Calculated properties

We ran PET-OMat-S (machine-learned potential) on FeB [Cmcm] (remark: without LO-TO splitting) and found that its highest optical phonon frequency at Γ is 736 cm-1.

We ran PET-OMat-S (machine-learned potential) on Hf3SnO8 [C2/m] (remark: without LO-TO splitting) and found that its highest optical phonon frequency at Γ is 756 cm-1.

When Sc2ZnAl3 [R-3m, #166] (+1.5% biaxial strain parallel to (0001)) is calculated with PET-OMat-S (machine-learned potential) (remark: without LO-TO splitting), the highest optical phonon frequency at Γ is 411 cm-1.

When MgHgS2 [P-4m2, #115] is calculated with DFT-PBEsol (remark: doubtful; without LO-TO splitting), the highest optical phonon frequency at Γ is 350 cm-1.

We ran DFT-HSE06 on KNaCa2Br6 [R3, #146] (remark: without LO-TO splitting) and found that its highest optical phonon frequency at Γ is 198 cm-1.

When NbPt2 [Immm, #71] (-1.6% biaxial strain parallel to (001)) is calculated with SOGGA11 (remark: without LO-TO splitting), the highest optical phonon frequency at Γ is 197 cm-1.

We ran DFT-r2SCAN on D022 NbGa3 ([001] axis strained uniaxially by +1.6%) (remark: without LO-TO splitting) and found that its highest optical phonon frequency at Γ is 251 cm-1.

When Cs2LiAlCl6 [Fm-3m] (at 1 GPa) is calculated with r²SCAN+D4 (remark: without LO-TO splitting), the highest optical phonon frequency at Γ is 340 cm-1.

When MnRh2Al3 [P4/mmm, #123] is calculated with MACE-MPA-0 (machine-learned potential) (remark: without LO-TO splitting), the highest optical phonon frequency at Γ is 334 cm-1.

We ran DFT-PBEsol on Cs2BaCd2Se4 [C2/m, #12] ([100] axis strained uniaxially by +2.4%) (remark: without LO-TO splitting) and found that its highest optical phonon frequency at Γ is 192 cm-1.

When Pt6AgSb [Fm-3m] is calculated with DFT-r2SCAN (remark: without LO-TO splitting), the highest optical phonon frequency at Γ is 194 cm-1.

We ran DFT-HSE06 on CuAu-ordered copper indium sulfide (-1% biaxial strain parallel to (001)) (remark: without LO-TO splitting) and found that its highest optical phonon frequency at Γ is 312 cm-1. When unstrained CuInS2 (I-42d) is measured, the highest zone-centre phonon is 328 cm⁻¹ (infrared spectroscopy).